{"formula": "perovskite YTiO3", "sg": "Pnma", "lab value": "electronic permittivity 4.1 (along a, 25 K, far-infrared ellipsometry)", "xc": "PBEsol+U", "electronic permittivity": 5.11, "ionic permittivity": 14.6, "refractive index": 2.26, "birefringence": 0.058, "reflectance below the gap": 0.150, "electronic polarisability [Å³ per formula unit]": 7.98}
{"formula": "CuNi3", "sg": "P4/mmm, no. 123", "xc": "DFT (r2SCAN)", "percent change of axes for 1 percent of volume (a)": 0.32, "percent change of axes for 1 percent of volume (c)": 0.35}
{"formula": "F4O5Sr3Ti2", "sg": "I4/mmm, no. 139", "xc": "DFT (r2SCAN)", "nearest neighbours (Ti–O) [Å]": 1.92, "nearest neighbours (Ti–F) [Å]": 1.96, "nearest neighbours (Sr–F) [Å]": 2.45, "nearest neighbours (Sr–O) [Å]": 2.75}
{"formula": "AsCsMn", "sg": "P4/nmm, no. 129", "xc": "r2SCAN+rVV10", "highest phonon frequency [cm-1]": 230, "highest longitudinal phonon frequency at gamma [cm-1]": 230, "mean phonon frequency [cm-1]": 124, "Debye temperature of the mean phonon frequency [K]": 237, "widest phonon gap [cm-1]": 0, "zero point energy [meV/atom]": 23.0}